compound	space group	system	functional	remark	result	experiment
tetragonal Nb5CrMn4	P4/mmm, tetragonal	-4.5% biaxial (001) strain at constant perpendicular cell length	DFT-PBEsol	-	nearest-neighbor distance averaged over all atoms 2.549 angstrom; shortest Cr–neighbor distance in the first coordination shell 2.558 angstrom; distance from chromium to the furthest atom in its first coordination sphere 2.558 angstrom	-
Ge2N2O	Imm2	+2% biaxial strain in the (100) plane	DFT-PBEsol	without LO-TO splitting	highest-frequency Γ mode without LO–TO splitting 869 1/cm	-
cubic Li2RhGa	F-43m, cubic	(001) biaxial strain, ε = -2.4%	HSE12s	-	mean atomic volume 12.9 Å³/atom	unstrained Li2RhGa (F-43m): volume = 13.72 Å³/atom (diffraction)
Sn4S4SeTe3	P3m1	-	rev-vdW-DF2	-	enthalpy of formation -0.27 eV atom⁻¹	-
rhombohedral Pb4CdS2Se3	R-3m, rhombohedral	-	PET-OMat-S (machine-learned potential)	without LO-TO splitting	highest-frequency Γ mode without LO–TO splitting 220 1/cm	-
Ta3Sn	Pm-3n	+3% uniaxial strain along [111]	HSE03	-	calculated energy band gap 0.00 eV	unstrained Ta3Sn (A15, Pm-3n): band gap = 0 eV (a metal, no gap)
monoclinic Hf3As4	C2/m, monoclinic	-	SOGGA11	-	enthalpy of formation -1.06 eV atom⁻¹	-
CdZnSnO4	Pmma	-3% uniaxial strain along [001]	DFT-PBEsol	-	mean atomic volume 12.8 Å³/atom	-
cubic Co4CuSe8	F-43m, cubic	(111) biaxial strain, ε = -0.5%	PBEsol+DMFT	-	calculated energy band gap 0.00 eV	-
orthorhombic CoIn2	Fddd, orthorhombic	+0.75% axial strain in the [001] direction	HISS	-	near-Fermi-level density of states (DOS, window half-width ≈ 0.4 eV) 0.380 states/eV per atom; strain energy 0.516 meV atom⁻¹; uniaxial normal stress (compression negative) 1.261 GPa	-
trigonal Hf5SSe5Te4	P3m1, trigonal	-	r2SCAN+D3(BJ)	-	mean atomic volume 26.9 Å³/atom	-
trigonal SrCaNI	P-3m1, trigonal	ordering with P3m1 symmetry, 50% of pairs unlike	DFT-HSE06	-	density 4.488 g/cm^3; nearest-neighbor distance averaged over all atoms 2.757 angstrom; a 3.900 angstrom; c-axis lattice parameter 30.18 angstrom	-
orthorhombic TaZr2Ru4Ge2Si2	Immm, orthorhombic	-	DFT-HSE06	-	enthalpy of formation -0.75 eV atom⁻¹	-
orthorhombic In3Ga5P5As3	Pmm2, orthorhombic	-	LAK	-	electron band mass 0.12 m_0	-
orthorhombic Nb4W2Si3Ge	Imma, orthorhombic	-	DFT-HSE06	doubtful: it includes the strain energy of another functional's geometry	relative energy vs. Amm2 ordering 2.595 meV atom⁻¹	-
Ni3Au8	C2/m	-	DFT (LDA)	doubtful: the average over energy may be far from the value at the Fermi level itself, and can even change the other way	near-Fermi-level density of states (DOS, window half-width ≈ 0.4 eV) 0.980 states/eV per atom	-